DFT results

According to PET-MAD-S 1.6 (machine-learned potential), the (110) facet of zinc-blende cadmium monosulfide (slab thickness = 14.5 Å) has a surface energy γ of 0.5 J/m2. According to DFT (r2SCAN), the (100) facet of ordered RuGe₀.₅Si₀.₅ [P2₁] (slab thickness = 9.6 Å) has a surface energy γ of 1.9 J/m2. At the DFT-PBE level, neutral V_Ir in Al4 Cu1 Ir1 [I422] (simulation box of 24 atoms) shows an average displacement of first-nearest-neighbor atoms away from the defect site of -0.057 Å and a largest atomic shift in the host crystal of 0.162 Å. According to DFT-PBEsol, As1 Ga2 In1 Sb2 [P3m1] has a density of states within about 0.4 eV of the Fermi energy of 0.096 states/eV per atom. At the PET-MAD-S 1.6 (machine-learned potential) level, neutral V_Li (site 1 of 2) in In1 Li3 [I4/mmm] (Li-rich environment, 32 atoms per supercell) shows a formation energy E_f of 1.0 eV. At the DFT (r2SCAN) level, the (100) surface of Ag3PS4 [Pmn21] (3.8 Å film) shows a CBM depth below vacuum of 3.4 eV. At the DFT-PBEsol level, neutral Pbᵢ in Mg1 Pb3 Se4 [R-3m] (32-atom cell, μ_i = μ_i(pure element)) (remark: doubtful: it includes the strain energy of another functional's geometry) shows a formation energy E_f of 2.5 eV. According to DFT-PBE, the (100) facet of epsilon-Au₃In (slab thickness = 9.4 Å) has a workfunction of 4.8 eV. At the DFT (r2SCAN) level, Al5 Ni1 Pt2 Ru2 [P4mm] shows a density of states within about 0.4 eV of the Fermi energy of 0.372 states/eV per atom. At the LAK level, As3 Sb1 [R-3m] (remark: doubtful) shows a density of states within about 0.4 eV of the Fermi energy of 0.126 states/eV per atom. At the DFT-PBE level, the (11-20) facet of silver subfluoride (Ag₂F) [P-3m1] (slab thickness = 4.6 Å) shows a density of states within about 0.2 eV of the Fermi energy of 0.241 states/eV per atom. At the DFT-PBEsol level, the (010) facet of Al1 Ga1 S3 [C2/m] (slab thickness = 7.2 Å) shows a surface energy γ of 0.2 J/m2. At the HSE06@PBE level, the (101) surface of BaSrCl4 [P4/mmm] (16.3 Å film) shows a theoretical energy band gap of 6.5 eV. According to DFT (r2SCAN), an isolated sheet of ordered PbGe₃S₁.₅Se₂.₅ has a direction-averaged hole mass m_h (harmonic mean) of 0.483 m_0. According to DFT (r2SCAN), the (110) surface of Ti3Pd5 [P4/mmm] (4.7 Å film) has a workfunction of 4.4 eV. At the DFT-PBEsol level, Al10 Ni3 Rh2 [P4/mmm] shows a density of states within about 0.4 eV of the Fermi energy of 0.429 states/eV per atom. According to DFT-PBE, LiY3S3Se2 [P-62m] has a heat of formation of -1.5 eV per atom. Experiment gives InN (P63mc) a volume of 15.39 Å³/atom (diffraction). According to GFN1-xTB (tight binding), w-indium mononitride has a V/N of 17 Å3/atom. According to MACE-MPA-0 (machine-learned potential), Sb_Se (site 2 of 2) in ordered Cd₀.₅Zn₀.₅Se₀.₇₅Te₀.₂₅ [Pmm2] (site fraction 1/12) has a ΔE_sub of 1.7 eV. In the lab, Sb2S3 (Pnma) shows a smallest direct gap of 1.72 eV (single crystal, direct, optical absorption). At the HSEsol level, diantimony trisulfide [R-3m] shows a theoretical direct band gap of 0.691 eV. According to PW91, the (001) facet of Al2 Cu1 [Immm] (slab thickness = 12.4 Å) (remark: doubtful: it includes the strain energy of another functional's geometry) has a surface energy γ of 0.9 J/m2. At the WC level, a sheet of 2H-TaS2 [P63/mmc] (1 layer) shows a density of states within about 0.2 eV of the Fermi energy of 0.727 states/eV per atom. Experimentally, TiO2 (rutile, P42/mnm) has an electronic permittivity of 7 (single crystal, direction not clearly stated). According to DFT-PBEsol, titanium(IV) oxide [P6₃/mmc] has an orientationally averaged electronic relative permittivity ε_r,∞ of 3.209. According to DFT-PBEsol, neutral V_Pb (next to 2 Se and 4 Te) in ordered PbSe₀.₅Te₀.₅ [P-1] (simulation box of 24 atoms) has an average displacement of first-nearest-neighbor atoms away from the defect site of -0.025 Å and a largest atomic shift in the host crystal of 0.226 Å. At the DFT-PBEsol level, the (110) facet of B2 FeCo (slab thickness = 7.9 Å) shows a workfunction of 5.0 eV. Experiment gives MgO (rock-salt, Fm-3m) a band gap of 7.8 eV (approximate). At the HSE06@PBE level, wurtzite magnesium monoxide [P6₃mc] shows a theoretical energy band gap of 5.0 eV. According to MACE-MPA-0 (machine-learned potential), neutral Cu_Ni in Cu3 Ni1 [Cmmm] (Cu-rich environment, 32 atoms per supercell) has a formation energy E_f of 0.0 eV. At the DFT-PBEsol level, the (010) facet of marcasite iron ditelluride [Pnnm] (slab thickness = 9.2 Å) (remark: doubtful) shows a density of states within about 0.2 eV of the Fermi energy of 0.895 states/eV per atom. According to r2SCAN+rVV10, cerium hexaboride [Pm-3m] (remark: doubtful) has a spin polarisation in the vicinity of the Fermi level of 70.53 %. In the lab, AuGa2 (Fm-3m) shows a volume of 18.57 Å³/atom (diffraction). At the DFT (r2SCAN) level, AuGa2 [Fm-3m] shows a V/N of 19 Å3/atom. At the HSE06@PBE level, N_O (site 3 of 6) in Ga1 In1 Mg3 O6 [R3m] (site fraction 1/18) shows a theoretical HOMO-LUMO gap of 1.977 eV, a net spin magnetic moment per cell of 1 Bohr magnetons and a highest spin magnetic moment among all atomic sites of 0.255 Bohr magnetons. At the DFT-PBEsol level, a neutral Nb vacancy in KNbO3 [Amm2] (under -1% of biaxial strain in the (100) plane, 30-atom cell) shows an average displacement of first-nearest-neighbor atoms away from the defect site of -0.236 Å and a largest atomic shift in the host crystal of 1.547 Å.